Calculated properties

crystal  symmetry  system  theory  remark  magnetic moment [μB/atom]  experimental value
rhombohedral BaVCl6  No. 148  spins 120° spiral  DFT (PBEsol)  -  0.00  -
tetragonal GdCo2Ge2  No. 139  -  PBEsol+U  not the ground state  1.44  -
tetragonal UPtGa5  No. 123  -  DFT (PBEsol)  not the ground state; doubtful  0.12  -
rhombohedral AgNi2AsO6  No. 146  spins ferromagnetic  MS-B86bl  -  0.20  -
cubic Pb2CrReO6  No. 225  -  AM05  doubtful  0.10  -
tetragonal Ti2FeCo9  No. 123  -  PBEsol+SOC  -  0.95  -
orthorhombic CrAg5  No. 65  -  TM  -  0.72  -
tetragonal PuPd2Si2  No. 139  +2.4% biaxial strain in the (110) plane, other dimensions held  r2SCAN meta-GGA  -  0.00  -
monoclinic Co2PdCu2  No. 12  spins parallel  DFT-LDA  -  0.69  -
trigonal RuCo4Ni  No. 156  -  r2SCAN meta-GGA  -  1.27  -
RePtSe2Te2  P-3m1  -  DFT-LDA  -  0.05  -
tetragonal VNbO4  No. 113  -  LAK  -  0.33  -
tetragonal U2Ir2Ga  No. 127  -  DFT-LDA  -  0.02  -
CoNi5  P4/mmm  +0.5% biaxial strain in the (001) plane  HSE06 hybrid DFT  -  1.00  -
MnCo5Al4  P4/mmm  at 5 GPa  r2SCAN meta-GGA  -  0.47  -
Ag2NiSnS4  I-4  -  DFT-LDA  -  0.00  -
orthorhombic Mn2HfTeO8  No. 65  spins alternating (001) planes  r2SCAN meta-GGA  -  0.00  -
Fe5Sn  P-3m1  -3% biaxial strain in the (0001) plane  v2-sregTM  -  1.87  -
NpNi2Si2  I4/mmm  -  r2SCAN meta-GGA  not the ground state  0.79  -
tetragonal HoBi2O4Cl  No. 123  -  DFT (PBEsol)  -  0.50  -
tetragonal NpAsSe  No. 129  -  r2SCAN meta-GGA  -  1.25  -
Fe5CoPd4  Cmmm  -  r2SCAN meta-GGA  -  1.82  -
rhombohedral NbW2Mo3Co7  No. 160  -3.6% biaxial strain in the (0001) plane, other dimensions held  DFT (PBEsol)  -  0.00  -
Ti2AgAl3  P63/mmc  -  vdW-DF-C09  -  0.15  -
monoclinic MgMnO2  No. 11  +1.5% shear strain between [100] and [010]  r2SCAN meta-GGA  -  0.00  -
orthorhombic Ba2CoAuN2  No. 47  on the lattice of Ba2CoCuN2  AM05  -  0.00  -
hexagonal LaFe2Sn  No. 194  on the lattice of LaFe2Ge  DFT (PBEsol)  -  0.63  -
hexagonal Fe4SnC2Se  No. 187  -  DFT (PBEsol)  -  0.47  -
Ba3CoNb2O9  P-3m1  -  DFT (PBEsol)  -  0.20  saturation moment per atom 0.1 μB (powder, in a saturating field, 0.5 K, SQUID magnetometry)
rhombohedral TiV2CrN4  No. 160  -  DFT (PBEsol)  -  0.21  -
D022-Mn3Ga  -  -  r2SCAN meta-GGA  not the ground state  1.52  saturation moment per atom 0.25 μB (tetragonal D0_22, approximate value)
tetragonal Rb2AgHoF6  No. 87  -  r2SCAN+SOC  -  0.40  -